Task: estimate the DFT-r2SCAN result for YMn2B6 [Immm, #71].
Answer: largest local moment 1.96 μB, magnetisation μ_0M 0.00 T, Fermi-level spin polarization magnitude 0.00 % and energetic preference for ferromagnetism over the lowest-lying alternative ordering -134 meV per magnetic atom

Task: estimate the DFT-r2SCAN result for Y2Zr3Si4 [P21/c, #14].
Answer: E_form -0.94 eV atom⁻¹

Task: estimate the DFT-r2SCAN result for the Sc4GeN3(10-11) surface [P63/mmc, #194].
Answer: surface energy per unit area 1.68 J m-2

Task: estimate the DFT-HSE06 result for indium(II) oxide [I4/mmm, #139].
Answer: calculated band-gap energy 1.63 eV

Task: estimate the DFT-PBEsol result for HfZr3O [Pm-3m].
Answer: V/N 18.0 Å3/atom

Measurements on AgO (P21/c) find a volume of 13.33 Å³/atom (diffraction).
Q: What does DFT-HSE06 give for monoclinic argentic oxide?
A: The V/N is 14.0 Å3/atom.

Q: What does Boltzmann equation in r2SCAN give for La3Cu3Sb4 [I-43d]?
A: The average frequency-normalised phonon linewidth at 300 K (Boltzmann transport, r2SCAN) is 1.07 %.

Task: estimate the DFT-r2SCAN result for MnAu5 [Pmmn, #59].
Answer: largest local moment 4.33 μB, magnetisation μ_0M 0.00 T, Fermi-level spin polarization magnitude 0.00 % and energetic preference for ferromagnetism over the lowest-lying alternative ordering -43 meV per magnetic atom

Task: estimate the DFT-r2SCAN result for Sr2ZnN2 [I4/mmm].
Answer: E_form -0.72 eV atom⁻¹

Task: estimate the DFT-HSE06 result for Pb2MgO5 [Cmcm].
Answer: calculated direct band gap 1.76 eV

Task: estimate the strained cells' stresses (r2SCAN) result for Y3GaS6 [Cmc21, #36].
Answer: longitudinal modulus used as AMSET input 113 GPa

Task: estimate the r2SCAN+rVV10 result for Cu2HgSiTe2Se2 [C2, #5].
Answer: a-axis lattice thermal conductivity at 300 K (r2SCAN, phonon BTE) 1.44 W m⁻¹ K⁻¹, lattice contribution to the thermal conductivity along b at 300 K (Boltzmann transport, r2SCAN meta-GGA) 1.67 W m⁻¹ K⁻¹, lattice contribution to the c-axis thermal conductivity at 300 K from Boltzmann transport theory at the r2SCAN level 1.69 W m⁻¹ K⁻¹, thermal-conductivity-weighted median phonon mean free path at 300 K from r2SCAN BTE calculations 62.1 nm, lattice contribution to the thermal conductivity at 300 K (directional average, single isotope per element, r2SCAN + BTE) 1.53 W m⁻¹ K⁻¹ and relative weight of four-phonon processes in the scattering of heat-conducting phonons at 300 K (r2SCAN Boltzmann transport) 22.9 %